## InGaSeTe (R3m)
DFT-LDA results
C13: 13.18 GPa
C33: 32.20 GPa
C44: 10.41 GPa
νH: 0.255

## beta-InSe
r2SCAN+D3(BJ) results
remark: doubtful: it includes the strain energy of another functional's geometry
formation energy: -0.66 eV/atom
measured: InSe (R3m): formation enthalpy -118 kJ/mol (at 298 K)

## Pd, film, in (311) orientation,, ≈10 Å thick, Pd → Fe substitution at the outermost Pd sites
DFT-LDA results
electronic DOS in a window of about ±0.2 eV centered on the Fermi energy: 1.214 states/eV per atom
spin polarisation near the Fermi level: -44.45 %
maximum site-projected spin moment: 3.129 μ_B

## Cu-Zn compound Cu7Zn (P2/m), neutral vacancy on the Zn sublattice (VZn), supercell of 32 atoms
DFT (PBEsol) results
mean outward NN displacement Δr around the defect: -0.039 angstrom
largest atomic shift in the host crystal: 0.141 angstrom

## CoZnAsBr (R3m), (11-20) surface plane, t_film = 3.5 Å
DFT-LDA results
electronic DOS in a window of about ±0.2 eV centered on the Fermi energy: 0.638 states/eV per atom

## In (P63/mmc), (0001) surface plane, t_film = 5.5 Å
revPBE results
work function φ: 3.82 eV
measured: In (I4/mmm): work function 4.12 eV

## Li2Al2Si3GeO12 (P1)
PBE+D3(BJ) results
remark: doubtful: it includes the strain energy of another functional's geometry
formation energy: -2.62 eV/atom

## Bi2Sb4Te9 (C2/m)
PBE+D3(BJ) results
mean interlayer spacing ⟨d⟩: 10.01 angstrom

## W3Ge2Si4 (C2/m)
MACE-MPA-0 (machine-learned potential) results
remark: without LO-TO splitting
highest optical phonon frequency at Γ: 378 cm⁻¹

## rhombohedral GeSe (R3m), sheet, 2 layers
rev-vdW-DF2 results
average distance from each atom to its closest neighbor: 2.555 angstrom
separation of the outermost nuclei along the surface normal: 5.962 angstrom

## hafnium niobium oxide (HfNbO4) (P-4m2)
WC results
remark: doubtful
electronic DOS in a window of about ±0.4 eV centered on the Fermi energy: 0.517 states/eV per atom

## Au-Bi compound Au3Bi (Pmmn), (100) surface plane, t_film = 9.3 Å
PET-OMat-S (machine-learned potential) results
E_surf: 0.64 J/m²

## Sb2S3 (Pnma), Ti dopant on a Sb site (TiSb) (3-fold site), 1 out of 16
PBE+D3(BJ) results
total magnetic moment per cell: 0.998 μ_B
maximum site-projected spin moment: 0.718 μ_B

## GeO2, film, in (001) orientation,, ≈7 Å thick, Ge → Ti substitution at the outermost Ge sites
SCAN results
CBM depth below vacuum: 3.81 eV

## SnSb2Te4 (R-3m), isolated sheet, 2-layer stack
TPSS results
harmonic average of the effective mass of holes over crystal directions: 0.940 m₀

## CoNiSi4 (C2/m), (100) surface, 6.2 Å film
DFT-LDA results
remark: doubtful: it includes the strain energy of another functional's geometry
E_surf: 1.56 J/m²

## L12 Fe3Ge
DFT (PBE) results
electronic DOS in a window of about ±0.2 eV centered on the Fermi energy: 0.731 states/eV per atom
mean Fermi speed: 2.570 10⁵ m/s
spin polarisation near the Fermi level: -53.67 %
maximum site-projected spin moment: 2.193 μ_B
measured: ordered moment 2.2 μB (for Fe, by magnetisation measurements)

## BiSbI6 (R3)
PET-MAD-S 1.6+D3(BJ) (machine-learned potential) results
G_VRH: 7.19 GPa
E_Hill: 17.85 GPa
ω_max(Γ) of the simulation cell: 154.1 cm⁻¹
BiI3–SbI3 mixing energy (R-3 endmembers as reference): -0.603 meV/atom
νH: 0.241

## Sb2Se25 (C2), far pair
DFT (PBEsol) results
lattice constant a: 12.76 angstrom
b-axis length: 12.43 angstrom
lattice constant c: 8.545 angstrom
closest separation of the Sb atom pair: 4.115 angstrom

## NaTl-type LiAl, (110) surface plane, t_film = 11.2 Å
DFT-LDA results
remark: doubtful: it includes the strain energy of another functional's geometry
E_surf: 0.86 J/m²

## brucite-type CdH2O2, isolated sheet, 1L
r2SCAN+rVV10 results
CBM depth below vacuum: 1.81 eV

## Fe3Pt, (111) film, about 11 Å thick, with Ru for the outermost Fe
DFT-LDA results
electronic DOS in a window of about ±0.2 eV centered on the Fermi energy: 1.472 states/eV per atom
spin polarisation near the Fermi level: 12.43 %
maximum site-projected spin moment: 2.190 μ_B

## Fe-Ni compound Fe5Ni (Cmmm)
DFT (PBE) results
remark: without LO-TO splitting
highest optical phonon frequency at Γ: 298 cm⁻¹

## tantalum carbide (Ta2C), film, in (10-10) orientation,, ≈8 Å thick, Ta → Nb substitution at the outermost Ta sites
DFT (PBE) results
work function φ: 3.27 eV